Cr3 Ga1 O1 (space group Pm-3m); PBE; average volume per atom: 11.2 Å3/atom
Cs1 H2 O4 Sb1 (space group P2_1); MACE-MPA-0 (machine-learned potential); lowest optical-branch frequency at the BZ center (negative for an imaginary mode): 32.02 cm⁻¹
Cl2 Mn1 Na4 Te2 (space group I4/mmm); PBE (remark: not the ground state; doubtful); DOS near EF (about ±0.2 eV): 0.144 states/eV per atom; spin polarization near EF: -47.25 %
NbTi3Si8 (space group Pmm2), -1% uniaxial strain along [100]; PBEsol (remark: doubtful: the average over energy may be far from the value at the Fermi level itself, and can even change the other way); DOS near EF (about ±0.4 eV): 0.326 states/eV per atom
ordered Hf0.25Zr0.75N (space group C2/m); r²SCAN; length of lattice vector a: 10.72 Å; b-axis length: 3.228 Å; unit-cell edge length c: 5.599 Å; theoretical density: 8.844 g/cc; average distance from each atom to its closest neighbor: 2.257 Å; lattice parameter β (conventional cell): 100.0 degrees
SnGeSi8 (space group R3m), +1.5% biaxial strain in the (0001) plane; GFN1-xTB (tight binding); calculated lowest direct bandgap: 0.560 eV
HfO2 (space group Pca21), -1.5% biaxial strain in the (001) plane; PBE; calculated E_gap: 4.51 eV [experiment: unstrained HfO2 (monoclinic, P21/c): band gap 5.7 eV]
M'-gadolinium tantalate, +1% equibiaxial strain in (001); PBEsol; length of lattice vector a: 5.207 Å; b-axis length: 5.530 Å; unit-cell edge length c: 5.299 Å; theoretical density: 8.821 g/cc; average distance from each atom to its closest neighbor: 1.989 Å; distance from oxygen to the closest atom in its first coordination shell: 1.881 Å [experiment: GdTaO4 (P2/c): a = 5.17 Å (on the paper's own axes)]
Pb1 Sb2 Ti1 (space group R3m); PBE (remark: without LO-TO splitting); top zone-centre optical mode: 254 cm⁻¹
Se5 Ta1 V1 (space group Pm); PBE; DOS near EF (about ±0.2 eV): 0.699 states/eV per atom; spin polarization near EF: 39.14 %; maximum spin magnetic moment on a single atom: 0.931 μ_B
TiSi (space group Cmmm), +4.5% biaxial strain in the (001) plane, other dimensions held; LDA; DOS near EF (about ±0.2 eV): 0.622 states/eV per atom; energy relative to the unstrained structure: 47.66 meV per atom; average in-plane stress (tensile positive): 11.27 GPa
rock-salt PbTe (space group Fm-3m); r²SCAN; K0: 43 GPa [experiment: bulk modulus 45.6 GPa (rock salt, 0 K, ultrasonic wave velocity in single crystal)]
C8 Pb1 Si7 (space group P3m1), uniaxially strained by +0.75% along [0001]; GFN1-xTB (tight binding); average volume per atom: 12.0 Å3/atom
La1 O8 Ta2 Y1 (space group C2); PBE; length of lattice vector a: 7.154 Å; b-axis length: 11.31 Å; unit-cell edge length c: 5.146 Å; theoretical density: 7.463 g/cc; average distance from each atom to its closest neighbor: 1.987 Å; lattice parameter β (conventional cell): 129.9 degrees
Al5 Cu2 Ir1 Ni2 (space group Cm); r²SCAN; DOS near EF (about ±0.2 eV): 0.344 states/eV per atom
Al1 Ga1 In2 O6 (space group R3); PBE; CBM effective mass: 0.25 m_e